DFT results

crystal  symmetry  case  theory  remark  result  expt.
NaTlSe2  R-3m  -  GGA-PBEsol  -  energy of formation -0.52 eV/atom  -
ordered Sc0.5Ga0.5N  P3m1, No. 156  -  r²SCAN  -  mean electron mass 0.27 m_e  -
TiNbSi  P3m1  -  PET-MAD-S 1.6 (machine-learned potential)  without LO-TO splitting  top optical phonon 405 cm-1  -
Ba2NH  R-3m  -  GGA-PBEsol  -  elastic constant C33 55.54 GPa; elastic constant C44 19.75 GPa; Poisson's ratio (Hill average) 0.257; longitudinal speed of sound in a polycrystal 3.551 km/s; transverse speed of sound in a polycrystal 2.031 km/s; elastic Debye temperature 235.5 K  -
YScAlN3  P3m1, No. 156  -  SevenNet-l3i5 (machine-learned potential)  -  elastic constant C44 102.1 GPa; Poisson's ratio (Hill average) 0.281; longitudinal speed of sound in a polycrystal 7.907 km/s; transverse speed of sound in a polycrystal 4.365 km/s; elastic Debye temperature 640.3 K  -
Pb3GeO8  Immm, No. 71  -  GGA-PBE  -  energy of formation -0.97 eV/atom  -
ordered Mg0.5Hg0.5S  P-4m2, No. 115  +2% biaxial strain in the (001) plane, other dimensions held  GGA-PBEsol  -  mean distance to the nearest neighbour 2.507 Å; shortest distance from S to its first shell of neighbours 2.484 Å; longest distance from S to its first shell of neighbours 2.575 Å  -
Al3BN2P2  P-4m2, No. 115  +1.6% uniaxial strain along [001]  LDA  -  volume 12.7 Å³/atom  -
L12 NaPb3  -  -  PET-OMAD-S (machine-learned potential)  without LO-TO splitting  top optical phonon 139 cm-1  -
ScGaAl2N4  P-42m, No. 111  +2.4% biaxial strain in the (001) plane  GGA-PBEsol  -  elastic constant C33 197.3 GPa; elastic constant C44 114.7 GPa; energy relative to the unstrained cell 7.327 meV/atom; mean in-plane stress, positive in tension 4.120 GPa; Poisson's ratio (Hill average) 0.308; longitudinal speed of sound in a polycrystal 8.233 km/s  -
cubic BaCl2  Fm-3m, No. 225  -  PBE+D3(BJ)  -  bulk modulus 32 GPa  BaCl2 (Pnma): bulk modulus = 47.2 GPa
ordered Cd0.5Hg0.5Se  P-4m2, No. 115  -  PET-OMAD-S (machine-learned potential)  -  elastic constant C44 21.79 GPa; Poisson's ratio (Hill average) 0.370; longitudinal speed of sound in a polycrystal 3.195 km/s; transverse speed of sound in a polycrystal 1.452 km/s; elastic Debye temperature 159.6 K  -
cubic BAs  F-43m  +0.8% biaxial strain in the (111) plane  GGA-PBEsol  -  mean electron mass 0.30 m_e  -
cuprite Cu2O  -  -  r²SCAN  -  volume 12.9 Å³/atom  volume = 12.96 Å³/atom (diffraction)
antifluorite Rb2Se  Fm-3m  -0.75% biaxial strain in the (001) plane  GGA-PBEsol  without LO-TO splitting  top optical phonon 104 cm-1  -
Hf2N2S  P-3m1  at 9 GPa  HSE06@PBE  -  calculated smallest direct gap 2.996 eV  -
RuNbCN  R3m, No. 160  -  r²SCAN  -  lowest optical phonon at the zone centre (negative if imaginary) 181.8 cm⁻¹  -
B1 CdSe  -  -  PBE+D3  -  volume 22.7 Å³/atom  CdSe (P63mc): volume = 28.05 Å³/atom (diffraction)
ordered Sc0.5Al0.5N  R-3m, No. 166  -  PET-OMAD-S (machine-learned potential)  -  volume 9.7 Å³/atom  -
B1 SrSe  -  -0.75% uniaxial strain along [001]  GGA-PBEsol  doubtful  mean electron mass 0.37 m_e  -
NiPtCu2  I4/mmm, No. 139  -  MACE-MPA-0 (machine-learned potential)  -  energy of formation -0.07 eV/atom  -
LiZnP  F-43m, No. 216  -1.5% uniaxial strain along [001]  GGA-PBEsol  -  volume 15.2 Å³/atom  unstrained LiZnP (F-43m): volume = 16.08 Å³/atom (diffraction)
TaTiGe2Si2  F222, No. 22  -  PET-MAD-S 1.6 (machine-learned potential)  -  lowest optical phonon at the zone centre (negative if imaginary) 120.7 cm⁻¹  -
fluorite-type PbF2  -  -  GGA-PBE  without LO-TO splitting  top optical phonon 264 cm-1  highest zone-centre phonon = 257 cm⁻¹ (300 K, Raman scattering)